Simulation summary

Compound & Symmetry & System & Functional & Result & expt. \\
\hline
tetragonal Mn$_2$Pd$_3$Al & P4mm & spins alternating (001) planes & PBEsol & lattice constant a 3.222 Å; c 8.310 Å; mass density 8.779 g/cm^3; average distance from each atom to its closest neighbor 2.591 Å & - \\
triclinic ordered In$_{0.5}$Ga$_{0.5}$Al$_5$N$_5$As & P1 & +1% uniaxial strain along [100] & r2SCAN & lattice constant a 6.240 Å; b-axis length 6.580 Å; c 8.578 Å; mass density 4.108 g/cm^3; average distance from each atom to its closest neighbor 1.939 Å; shortest bond length from In to its first coordination sphere 2.184 Å & - \\
Ba2SnBi2 & Immm & - & r2SCAN & lattice constant a 4.888 Å; b-axis length 7.565 Å; c 10.38 Å; mass density 7.018 g/cm^3; average distance from each atom to its closest neighbor 3.389 Å & - \\
orthorhombic Mg$_2$TiSiN$_4$ & Pmn2$_1$ & +0.5% biaxial strain in the (001) plane & HSE06 & lattice constant a 6.396 Å; b-axis length 5.712 Å; c 5.018 Å; mass density 3.272 g/cm^3; average distance from each atom to its closest neighbor 1.842 Å; shortest bond length from Mg to its first coordination sphere 2.039 Å & - \\
hexagonal Xe & P6$_3$/mmc & at 2 GPa & HSE06+D3 & lattice constant a 4.107 Å; c 6.708 Å; mass density 4.449 g/cm^3; average distance from each atom to its closest neighbor 4.107 Å; shortest bond length from Xe to its first coordination sphere 4.107 Å; longest Xe–X distance (X = first-shell neighbor) 4.108 Å & Xe (P63/mmc): a = 4.34 Å (film, 26 K); Xe (solid, Fm-3m) at ambient pressure: density = 3.779 g/cm³ (0 K) \\
tetragonal Fe$_4$Pt$_5$Ni & P4/mmm & at 1.5 GPa & r2SCAN & lattice constant a 2.721 Å; c 18.46 Å; mass density 15.28 g/cm^3; average distance from each atom to its closest neighbor 2.662 Å & - \\
tetragonal K$_3$Rb$_2$AuO$_2$Te & P-4m2 & - & HSE06 & lattice constant a 5.563 Å; c 9.268 Å; mass density 3.733 g/cm^3; average distance from each atom to its closest neighbor 2.606 Å & - \\
cubic MgPtNiIn & F-43m & +1% uniaxial strain along [111] & r2SCAN & lattice constant a 6.311 Å; mass density 10.38 g/cm^3; average distance from each atom to its closest neighbor 2.723 Å; shortest bond length from Mg to its first coordination sphere 2.721 Å; longest Mg–X distance (X = first-shell neighbor) 2.767 Å; mean ε$_{trans}$ -0.280 % & - \\